trigonal Mg₂CdZnSe₄ [P3m1]
functional: PET-OMAD-S+D3(BJ) (machine-learned potential)
formation energy: -0.84 eV/atom

Co3RuGeSi3 [R3]
functional: PW91
net magnetic moment: 0.12 μB/atom

MoTe₂, two-dimensional (2D) nanosheet
functional: LDA
electron affinity: 3.89 eV

orthorhombic FeS₂ [Pnnm], on the lattice of FeSe2
functional: r2SCAN
lowest optical phonon at the zone centre (negative if imaginary): 157.2 cm⁻¹

hexagonal TaW₃S₈ [P-6m2]
functional: GFN1-xTB (tight binding)
lowest optical phonon at the zone centre (negative if imaginary): 11.02 cm⁻¹

trigonal Cu₄InGa₃O₈ [P-3m1]
functional: PBE+U
calculated band gap: 0.85 eV

tetragonal SrCaFe₂O₆ [P4/mmm]
functional: PBE
lattice constant a: 3.820 Å
lattice constant c: 7.626 Å
density: 5.005 g/cm³
mean distance to the nearest neighbour: 2.058 Å

tetragonal CsCeO₂ [P4/mmm]
functional: PET-OMat-S (machine-learned potential)
volume: 23.6 Å³/atom

monoclinic MgCd₂ZnS₄ [Pm], -1.2% biaxial strain in the (001) plane
functional: HSE06@PBE
calculated band gap: 2.77 eV

Sb2Te3 [Immm]
functional: PBEsol
density of states within about 0.2 eV of the Fermi level: 0.655 states/eV per atom

monoclinic Zr₂Nb₃C₂N₃ [Cm], +3% uniaxial strain along [100]
functional: r2SCAN
remark: doubtful: it includes the strain energy of another functional's geometry
energy relative to the unstrained cell: 6.667 meV/atom

orthorhombic ScNb₂Ni₂O₉ [Cmc2₁]
functional: PBE+U
formation energy: -2.47 eV/atom

hexagonal In₂S₃ [P6₁]
functional: PBEsol
volume: 25.7 Å³/atom
experimental value: In2S3 (R-3c): volume 21.83 Å³/atom (diffraction)

Be3CaO4 [I-42m]
functional: r2SCAN+rVV10
shear modulus (Hill average): 64.61 GPa
Young's modulus (Hill average): 170.9 GPa
elastic constant C11: 308.9 GPa
elastic constant C12: 127.2 GPa
elastic constant C13: 144.6 GPa

2H-Si₀.₅Ge₀.₅
functional: MS2
volume: 21.4 Å³/atom

cubic CuOsCa₂O₆ [Fm-3m]
functional: rVV10
calculated band gap: 0.00 eV

monoclinic ordered Zr₀.₂₅Hf₀.₇₅O₂ [C2/m], at 6 GPa
functional: MACE-MPA-0 (machine-learned potential)
volume: 12.5 Å³/atom

monoclinic ZrNb₅ [P2/m]
functional: MACE-MPA-0 (machine-learned potential)
shear modulus (Hill average): 25.26 GPa
Young's modulus (Hill average): 71.61 GPa

orthorhombic ordered Sn₀.₅Ge₀.₅Se [Cmc2₁], +0.8% biaxial strain in the (100) plane
functional: rev-vdW-DF2
volume: 26.1 Å³/atom

monoclinic CdAl₄O₇ [C2/c], -1.2% uniaxial strain along [100]
functional: r2SCAN
longest distance from Al to its first shell of neighbours: 1.797 Å
mean transverse strain: 0.367 %

SnGe7O8 [Cm]
functional: rVV10
calculated band gap: 1.27 eV

cubic Ge₂ZrSnO₆ [Fm-3m]
functional: LDA
lowest optical phonon at the zone centre (negative if imaginary): -270.7 cm⁻¹

L12 Fe3Al [Pm-3m]
functional: r2SCAN
net magnetic moment: 1.80 μB/atom
experimental value: Fe3Al (Fm-3m): saturation moment per atom 1.3 μB

CoNiCu [P3m1], +0.75% biaxial strain in the (10-10) plane
functional: LDA
density of states within about 0.2 eV of the Fermi level: 1.050 states/eV per atom
mean Fermi velocity: 2.974 10⁵ m/s
spin polarisation near the Fermi level: -63.53 %
largest spin moment on one atom: 1.446 μB
energy relative to the unstrained cell: 1.390 meV/atom
mean in-plane stress, positive in tension: 2.874 GPa